Compound & Space group & Case & Theory & V/N [Å3/atom] & lab value \\
\hline
Sr$_{2}$Bi$_{2}$O$_{2}$Se$_{3}$ & C2/m & +3% biaxial strain parallel to (001) & DFT-r2SCAN & 25.9 & unstrained Sr2Bi2O2Se3 (P21/c): volume 24.33 Å³/atom (295 K, diffraction) \\
K$_{2}$Li$_{4}$Ac$_{2}$BiSb$_{3}$ & Cm & - & SOGGA & 29.4 & - \\
Sc9Al3N2 & P-3m1 & at 8 GPa & DFT-PBEsol & 16.7 & - \\
zinc polonide (ZnPo) & P6$_{3}$mc & - & r²SCAN0 & 31.3 & ZnPo (F-43m): volume 31.39 Å³/atom (diffraction) \\
BaAgAuSiTe$_{3}$Se & P1 & - & PET-OMat-S (machine-learned potential) & 32.3 & - \\
Hf4VRuN4 & Cm & - & MACE-MPA-0 (machine-learned potential) & 12.7 & - \\
AgScInAl & Pmmm & -0.75% uniaxial strain parallel to [010] & DFT-PBEsol & 18.8 & - \\
SrCaCo4N4 & I422 & - & r²SCAN+rVV10 & 14.2 & - \\